Task: estimate the DFT-PBE result for orthorhombic SnSi3O8 (space group Cmmm, No. 65).
Answer: calculated smallest direct gap 3.355 eV

Q: What does DFT-PBEsol give for orthorhombic CdAgPO4 (space group Cmcm, No. 63) (biaxially strained by -1.5% in the (001) plane, cell otherwise fixed)?
A: The hole effective mass (harmonic mean over directions) is 1.418 m₀, the energy relative to the unstrained structure is 5.235 meV/atom and the average in-plane stress (σxx + σyy)/2 (tensile > 0) is -4.187 GPa.

Q: What does DFT (r2SCAN) give for orthorhombic Ni2CuSn (space group Amm2, No. 38) (at p = 3 GPa)?
A: The V/N is 13 Å³/atom.
In the lab, Ni2CuSn (Fm-3m) at ambient pressure shows a volume of 13.05 Å³/atom (diffraction).

Task: estimate the DFT-PBEsol result for triclinic YSc2In2N5 (space group P1, No. 1).
Answer: formation energy per atom -1.1 eV per atom

Task: estimate the DFT (LDA) result for tetragonal Mg3ZnO4 (space group P4/mmm, No. 123) (-1.5% axial strain in the [001] direction).
Answer: calculated smallest direct gap 3.943 eV

Q: What does MACE-MPA-0+D3(BJ) (machine-learned potential) give for orthorhombic indium niobate (InNbO4) (space group Pban, No. 50)?
A: The formation energy per atom is -2.3 eV per atom.

Q: What does HSE06@PBE give for a sheet of aluminum arsenide (AlAs)?
A: The calculated band-gap energy is 2.1 eV.

Task: estimate the DFT (r2SCAN) result for orthorhombic K2VO3 (space group Cmcm, No. 63).
Answer: magnetic moment per atom 0.2 μB per atom

Task: estimate the hybrid DFT (HSE06) result for tetragonal potassium cadmium fluoride (KCdF3) (space group P4/mmm, No. 123) (using the KCoF3 cell parameters).
Answer: calculated band-gap energy 5.0 eV

Q: What does DFT-PBEsol give for hexagonal Ta2W3CN4 (space group P-6m2, No. 187) ((11-20) plane strained biaxially by +1%)?
A: The DOS within ~0.2 eV of EF is 0.398 states/eV per atom, the energy relative to the unstrained structure is 4.918 meV/atom and the average in-plane stress (σxx + σyy)/2 (tensile > 0) is 7.729 GPa.

Q: What does SevenNet-l3i5 (machine-learned potential) give for rhombohedral GaAlO3 (space group R32, No. 155) (R32-type order, 12% pairs of dissimilar atoms)?
A: The formation energy per atom is -2.4 eV per atom.

Q: What does DFT-PBEsol give for cubic perovskite yttrium orthoaluminate (space group Pm-3m, No. 221) (at p = 2.5 GPa)?
A: The lattice constant a is 3.669 Å, the crystallographic density Dx is 5.509 g cm⁻³ and the average nearest-neighbor distance ⟨dNN⟩ is 1.987 Å.
Experiment gives YAlO3 (Pnma) at ambient pressure a density of 5.37 g/cm³ (298 K, Ce-activated).